PET-OMat-S (machine-learned potential) run on 9R lithium finished: volume = 20.0 Å³ per atom; vs lab value: volume 21.06 Å³/atom (20 K, diffraction)
r²SCAN run on Rh3Ag [P4/mmm] finished: volume = 14.6 Å³ per atom
GGA-PBEsol run on MgAgSb [F-43m], at 1.5 GPa finished: volume = 22.1 Å³ per atom; vs lab value: MgAgSb (I-4c2) at ambient pressure: volume 22.27 Å³/atom (diffraction)
GGA-PBEsol run on ordered Ga0.5Al0.5Sb [P-4m2], at 6 GPa finished: volume = 26.4 Å³ per atom